crystal; space group; system; functional; remark; result; expt.
NaScGeO4; I-4; -; evGW0@PBEsol; -; calculated Eg (direct) 6.691 eV; -
MgLiCuSnS4; I-4; -; RS-DDH+SOC; -; calculated Eg (direct) 2.505 eV; -
RbPS3; Immm; -; HSEsol; -; calculated Eg (direct) 2.656 eV; -
Rb2YScS4; P-3m1; -; evGW@r2SCAN; -; calculated Eg (direct) 5.216 eV; -
Hf2Sn3S10; P-3m1; -; HSE06+D3(BJ); -; calculated Eg (direct) 2.389 eV; -
HfZrGe2O8; Cm; -; HSE; -; calculated Eg (direct) 5.845 eV; -
Cd2GeSe4; I-42m; +2.4% (001) biaxial strain; HSE; -; calculated Eg (direct) 2.323 eV; -
Au2SiSe3; Cmc21; -; r²SCAN; -; calculated Eg (direct) 1.816 eV; -
MgAg2SiTe4; I-42m; -2% biaxial strain in the (100) plane; r²SCAN; -; calculated Eg (direct) 0.941 eV; -
AgZnAsO4; I-4; +1.5% biaxial strain in the (001) plane, other dimensions held; HSE; -; calculated Eg (direct) 3.472 eV; -
Na2TeI6; P-31m; on the lattice of Ag2TeI6; HSE06+D3; -; calculated Eg (direct) 2.524 eV; -
ferroelectric LiTaO3; R3c; -; DFT-LDA; -; calculated Eg (direct) 3.830 eV; smallest direct gap 4.9 eV (298 K)
Al4AsSb3; P-4m2; -1% uniaxial strain parallel to [100]; RS-DDH; -; calculated Eg (direct) 1.345 eV; -
Zr3SSe5; P3m1; at 2 GPa; evGW@r2SCAN; -; calculated Eg (direct) 1.714 eV; -
K3HCl2; P-3m1; -; M05; -; calculated Eg (direct) 6.196 eV; -
Cu2ZnGeS2Se2; Fmm2; on the lattice of Cu2ZnSiS2Se2; GGA-PBEsol; doubtful: the gap is so narrow that the bands may be crossed or inverted; calculated Eg (direct) 0.142 eV; Cu2ZnGeS2Se2 (alloy, I-4): band gap 1.69 eV (film, external quantum efficiency edge)
BaMgPH; P3m1; -; HSE; -; calculated Eg (direct) 3.254 eV; -
CdHgZn2Se4; Cm; +2% [100] uniaxial strain, lateral dimensions fixed; HSE; -; "calculated Eg (direct) 1.197 eV; E_strained − E_unstrained 2.790 meV/atom; uniaxial stress σ (positive in tension) 1.691 GPa"; -
PbC2N2S2; P-1; -; DD-r2SCANH+SOC; -; calculated Eg (direct) 3.997 eV; -
Ba6TiO8; Fm-3m; -; HSE; -; calculated Eg (direct) 3.389 eV; -
MoSiGe; P3212; +1.5% biaxial strain in the (0001) plane, other dimensions held; HSE; -; "calculated Eg (direct) 0.870 eV; E_strained − E_unstrained 8.875 meV/atom; mean biaxial stress (tension positive) 6.501 GPa"; -
stannite Cu2CdSiTe4; -; -; HSE; -; calculated Eg (direct) 1.278 eV; -
In2Al2P3As; P-4m2; -; HSE; -; calculated Eg (direct) 1.966 eV; -
LiBiS2; R-3m; +1.5% equibiaxial strain in (0001), other strain components zero; GGA-PBEsol; -; calculated Eg (direct) 1.259 eV; -
NaB2NbO6; R-3; -; evGW0@r2SCAN; -; calculated Eg (direct) 6.114 eV; -
Ba2Ga2TaNbO10; P-1; +1.2% (001) biaxial strain; HSE; -; calculated Eg (direct) 4.750 eV; -
silicon diselenide (SiSe2); Ibam; with the lattice vectors of SiS2; DFT-LDA; doubtful: it relaxed to a cell whose proportions differ from the given one's by over 8%; calculated Eg (direct) 1.425 eV; -
MgHgSn2P4; I-4; -0.8% uniaxial strain parallel to [001]; HSE; -; "calculated Eg (direct) 1.306 eV; E_strained − E_unstrained 0.272 meV/atom; uniaxial stress σ (positive in tension) -0.429 GPa"; -
Sr4Sb2O; I4mm; with the lattice vectors of Sr4Bi2O; PBEsol+D3; -; calculated Eg (direct) 1.140 eV; -
PbMg2ZnSe4; Pm; on the lattice of PbCd2ZnSe4; B1WC; -; calculated Eg (direct) 2.361 eV; -
Cs3Li2Cl5; Imm2; -; HSE; -; calculated Eg (direct) 6.419 eV; -
BaSiP2O8; C2/m; -1% uniaxial strain along [010]; r²SCAN; -; calculated Eg (direct) 6.268 eV; -